{"formula": "YCl3", "sg": "C2/m", "xc": "PBE+D3(BJ)", "lattice constant a [Å]": 6.861, "lattice constant b [Å]": 11.83, "lattice constant c [Å]": 6.379, "density [g/cm³]": 2.681, "mean distance to the nearest neighbour [Å]": 2.643, "β of the conventional cell [°]": 110.9, "experiment": "a = 6.92, b = 11.94, c = 6.44 Å (diffraction, on the paper's own axes), density = 2.61 g/cm³ (monoclinic, 298 K, X-ray density)"}
{"formula": "β-tin (110)", "sg": "I41/amd", "case": "12.6 Å thick", "xc": "PBE", "work function [eV]": 4.3, "experiment": "Sn (β (white), I41/amd): work function = 4.42 eV (photoelectric)"}
{"formula": "RhGe (rhodium germanide)", "sg": "Pnma", "xc": "CHGNet 0.3.0 (machine-learned potential)", "volume [Å³/atom]": 16, "experiment": "volume = 15.01 Å³/atom (diffraction)"}
{"formula": "ordered Cd0.4Zn0.6O", "sg": "R3m", "case": "Mg_Zn (site 1 of 3), site fraction 1/9", "xc": "PBE0", "computed widest gap near the Fermi level [eV]": 1.935, "computed gap between filled and empty levels [eV]": 1.935, "experiment": "Cd0.4Zn0.6O (alloy, wurtzite, P63mc): optical gap = 2.95 eV (direct, electrodeposited polycrystalline film, optical transmission)"}
{"formula": "α-titanium nitride bromide", "case": "freestanding sheet, 1L", "xc": "r2SCAN+rVV10", "computed smallest direct gap [eV]": 0.881}
{"formula": "awaruite (Ni3Fe)", "case": "(111) face, 8.1 Å thick", "xc": "PBEsol", "surface energy [J/m2]": 2.4}
{"formula": "ScVSi2", "sg": "Pmn21", "case": "(100) surface, 7.2 Å film", "xc": "TPSS", "work function [eV]": 3.8}
{"formula": "Cd2ZnSe2Te", "sg": "Cm", "xc": "HSE06", "computed widest gap near the Fermi level [eV]": 1.670, "computed gap between filled and empty levels [eV]": 1.670}